Simulation summary

Within rVV10, Ba5In4Te4S7 in Imm2 is found to have a cell length a of 4.431 Å, a b-axis length of 39.498 Å and a cell parameter along the c axis of 7.433 Å. Measurements on it find a = 4.376, b = 39.11, c = 7.345 Å (293 K, diffraction, on the paper's own axes).
Within vdW-DF2, Cr2N in P-31m is found to have a cell length a of 4.893 Å and a cell parameter along the c axis of 4.594 Å. In the lab, it shows a = 4.8, c = 4.47 Å (ε, hexagonal).
Within DFT (PBE), monoclinic Cu2SnS3 is found to have an atomic volume of 21 Å³/atom. Experimentally, it has a volume of 20.06 Å³/atom (293 K, diffraction).
Co2FeSi in Fm-3m (on the r2SCAN structure) was studied in RPA, where its energy of cohesion equals 4.57 eV atom⁻¹.
TlCuSe2 in I-42d was studied in r2SCAN, corrected for spin-orbit coupling, where its calculated E_gap equals 0.0 eV.
alpha-Mn2SiO4 was studied in PBE0, where its elastic stiffness coefficient c33 equals 253 GPa, its elastic stiffness coefficient c44 equals 51.4 GPa and its elastic stiffness coefficient c66 equals 40.0 GPa.
Within BEEF-vdW, pyrite-type ZnS2 is found to have an atomic volume of 18 Å³/atom.
Cs2SnP2Se6 in P2_1/c was studied in HSE06 hybrid DFT, where its formation enthalpy equals -0.7 eV atom⁻¹.
Fe3C-type Pd3Si was studied in optB86b-vdW, where its formation enthalpy equals -0.6 eV atom⁻¹. Measurements on Pd3Si (Pnma) find a formation enthalpy of -253 kJ/mol (298 K).
NdVO4 in I4_1/amd was studied in vdW-DF3-opt2, where its formation enthalpy equals -3.2 eV atom⁻¹.
Within BEEF-vdW, spinel ZnFe2O4 in Fd-3m (remark: in its own antiferromagnetic order) is found to have a magnetic moment of 0.0 μ_B/atom.
orthorhombic YF3 in Pnma (on the r2SCAN structure) was studied in RPA, where its energy of cohesion equals 6.02 eV atom⁻¹. Experiment gives YF3 (Pnma) a cohesive energy of 6.14 eV per atom (heats of formation).
Within HSE06 hybrid DFT, Rb5Li6B11O22 in C2 is found to have a calculated smallest valence-to-conduction band separation at the same k-point of 6.17 eV.
BaZnF4 in Cmc21 was studied in MS2, Reuss's bound, as under hydrostatic pressure, where its K0 equals 55 GPa.
Within B3LYP, rock-salt RbCl in Fm-3m is found to have a formation enthalpy of -2.2 eV atom⁻¹. As measured, it has a formation enthalpy of -2.231 eV/atom (298 K).
Within DFT-LDA, CsBi3Se5 in Pnma is found to have a formation enthalpy of -0.6 eV atom⁻¹.
Within HSE06+D3, hexagonal Laves phase ScFe2 in P6_3/mmc is found to have a magnetic moment of 1.3 μ_B/atom. Measurements on it find a net moment of 0.773 μB/atom (at 4 K, from magnetisation isotherms, on a powder).
CuB2O4 in I-42d was studied in r2SCAN+D3, where its formation enthalpy equals -2.1 eV atom⁻¹.
Sr4V2O4(Se2O5)(SeO3)4 in Fdd2 (r2SCAN-optimized structure) was studied in HISS, where its calculated E_gap equals 4.8 eV. Experimentally, it has a band gap of 2.66 eV (powder, UV-vis diffuse reflectance).
BaHo2ZnO5 in Pnma was studied in HSE06 hybrid DFT, where its ε∞ equals 3.99.
Within DFT (PBE), beta-Ga2O3 in C2/m is found to have an ε∞ of 4.22. In experiments on it, the electronic permittivity is 3.61.
Within rVV10, hcp Co in P6_3/mmc is found to have an elastic stiffness coefficient c33 of 412 GPa, an elastic stiffness coefficient c44 of 95.0 GPa and an elastic stiffness coefficient c66 of 95.0 GPa. When it is measured, the C33 is 358.1 GPa (hcp), the C44 is 75.3 GPa (hexagonal, single crystal, 298 K, adiabatic) and the C66 is 71 GPa (hexagonal, single crystal).
Within RPBE, FeB-type YNi in Pnma is found to have a formation enthalpy of -0.4 eV atom⁻¹.
Within revPBE, EuB6 in Pm-3m is found to have a K0 of 146 GPa. Experiment gives it a bulk modulus of 139 GPa (powder, 295 K, synchrotron X-ray diffraction to 30 GPa in neon).
Ni2VGa in Fm-3m was studied in revPBE, where its magnetic moment equals 0.0 μ_B/atom.
cristobalite-like BPO4 was studied in DFT-LDA, where its formation enthalpy equals -2.7 eV atom⁻¹.
Within HSE06 hybrid DFT, wolframite InNbO4 is found to have a K0 of 186 GPa. When it is measured, the bulk modulus is 179 GPa (powder, synchrotron X-ray diffraction under pressure).
monoclinic As2Te3 was studied in AM05, where its elastic stiffness coefficient c33 equals 39.7 GPa, its elastic stiffness coefficient c44 equals 38.1 GPa and its elastic stiffness coefficient c66 equals 9.7 GPa.
Within MS2, CaZn2N2 in P-3m1 is found to have a formation enthalpy of -0.4 eV atom⁻¹.
Heusler Ni2TiGa in Fm-3m was studied in LAK, where its atomic volume equals 13 Å³/atom. In the lab, it shows a volume of 12.71 Å³/atom (diffraction).
rhodochrosite (MnCO3) in R-3c was studied in revPBE+D3 (remark: D3 may have made this false), where its Mn spin magnetic moment ms equals 4.20 μ_B. In the lab, MnCO3 (R-3c) shows an ordered moment of 5 μB (calcite, for Mn).
Within DFT (PBE), CdMoTeO6 in P-421m is found to have a cell length a of 5.342 Å and a cell parameter along the c axis of 9.467 Å. Experiment gives CdMoTeO6 (P-421m) a = 5.286 Å (tetragonal).